Calculated properties

LDA run on barium zincate (space group Cmcm, orthorhombic), -1.5% biaxial strain in (001), no Poisson relaxation finished: energy relative to the unstrained cell = 6.900 meV/atom, mean in-plane stress, positive in tension = -4.918 GPa
BLYP run on W6SiAs (space group Pm-3, cubic), with the lattice vectors of V6SiAs finished: density of states within about 0.2 eV of the Fermi level = 0.454 states/eV per atom
r2SCAN run on NaCl-type gallium telluride finished: volume = 25.2 Å³ per atom; vs experimental value: GaTe (C2/m): volume = 29.94 Å³/atom (diffraction)
HSE06 run on Pd2CoAu (space group P4/mmm) finished: lowest optical phonon at the zone centre (negative if imaginary) = 88.65 cm⁻¹
r2SCAN+rVV10 run on Sr2ScSbO6 (space group I4/m), +1.6% biaxial strain in the (110) plane, other dimensions held finished: energy relative to the unstrained cell = 8.045 meV/atom, mean in-plane stress, positive in tension = 5.982 GPa
G0W0+BSE run on tetragonal barium peroxide, ε_biax = -4.5% in the (110) plane finished: binding energy of the lowest direct exciton = 0.579 eV, refractive index at 589 nm with excitons = 1.888; vs experimental value: unstrained BaO2 (I4/mmm): refractive index = 1.85 (at 589 nm, greatest principal value)
r2SCAN+D3(BJ)-ATM run on Ag2ScF5 (space group Immm, orthorhombic) finished: static dielectric constant = 8.9
r2SCAN run on MnGaGe (space group P4/nmm, tetragonal), ε_biax = -3.6% in the (100) plane finished: magnetic moment = 0.93 μB per atom; vs experimental value: unstrained MnGaGe (Cu2Sb type, P4/nmm): saturation moment per atom = 0.553 μB